* CdHg3S2Te2 [#160]: PET-MAD-S 1.6 (machine-learned potential) heat of formation -0.27 eV atom⁻¹
* KAuO2 [C2/m]: RS-DDH strong-absorption onset (α = 10 μm⁻¹) 5.244 eV, reflectivity R(λ = 589 nm) 10.51 %, optical constant n at 589 nm 1.960, optical constant k at λ = 589 nm 0.000, optical constant n at 193 nm 2.929, optical constant k at λ = 193 nm 1.391
* InGa2P2Sb [#8]: MACE-MPA-0 (machine-learned potential) shear modulus (VRH average) 26.41 GPa, Young's modulus E in the Hill approximation 68.49 GPa, ν (Hill average) 0.296, Vickers hardness predicted by an empirical model 3.988 GPa, longitudinal wave velocity of the polycrystalline aggregate 4.407 km s⁻¹, shear sound speed (polycrystalline) 2.370 km s⁻¹
* Hf2Ge [I4/mcm]: LDA mean atomic volume 18.3 Å^3/atom
* ZrPdSi [#189]: r²SCAN+rVV10 density of states within about 0.2 eV of the Fermi energy 0.405 states/eV per atom
* Hf4AsSnN2 [#187]: HSE06 density of states within about 0.2 eV of the Fermi energy 0.234 states/eV per atom
* Tl2PdHgBr6 [#12]: mBEEF (remark: doubtful) conduction-band effective mass 1.60 mₑ
* cubic titanium trialuminide, [110] axis strained uniaxially by +1%: PET-OMAD-S (machine-learned potential) lowest zone-center optical phonon frequency (negative if imaginary) 246.4 1/cm
* ordered Cd0.25Zn0.75O [#115]: MS1 mean atomic volume 13.1 Å^3/atom
* zinc sulfide [#156], (0001)-plane biaxial strain: +0.8%: r2SCAN ε⊥ (normal to the (0001) plane) -0.479 %
* Zn3S2Se [Pmn21]: HSE06 calculated lowest direct band-gap energy E_dir 2.758 eV
* MgTi2Pt2 [#71]: PET-OMat-S (machine-learned potential) mean atomic volume 17.0 Å^3/atom
* Mo3SnS7Te [P3m1]: rVV10 lowest zone-center optical phonon frequency (negative if imaginary) 13.57 1/cm
* CdAg2SnTe4 [#121], cell parameters taken from CuAg2SnTe4: r2SCAN mean NN distance 2.706 Å, avg. NN distance at the Cd site (4 neighbors) 2.764 Å
* Fe2InB2 [#65]: LAK density of states within about 0.4 eV of the Fermi energy 0.394 states/eV per atom, maximum spin magnetic moment on a single atom 1.949 Bohr magnetons
* Ga3AlAs2Sb2 [#35]: HISS calculated band-gap energy 1.03 eV
* MgZn4Te4S [#82]: LDA mean atomic volume 26.3 Å^3/atom
* Hf3B4 [#71]: r2SCAN heat of formation -0.91 eV atom⁻¹
* K2NiF4-type dicalcium silicate, (100)-plane biaxial strain: +2%: HSE06 mean atomic volume 10.9 Å^3/atom; vs observed: unstrained Ca2SiO4 (P21/c): volume 12.38 Å³/atom (diffraction)
* BaCu2Te2 [#164]: HSE06 calculated band-gap energy 1.51 eV
* CrB-type YGe [Cmcm]: HSE06 (remark: without LO-TO splitting) top zone-centre optical mode 211 1/cm
* bismuth indate [#8]: HSE06 calculated band-gap energy 3.72 eV
* ZrVAg [#129]: PBEsol density of states within about 0.2 eV of the Fermi energy 0.808 states/eV per atom, shear modulus (VRH average) 34.80 GPa, Young's modulus E in the Hill approximation 95.62 GPa, elastic constant C11 180.6 GPa, elastic constant C12 95.23 GPa, elastic constant C13 106.8 GPa
* Ti3WPd2 [Cmmm], at 4.5 GPa: r²SCAN+SOC mean atomic volume 15.2 Å^3/atom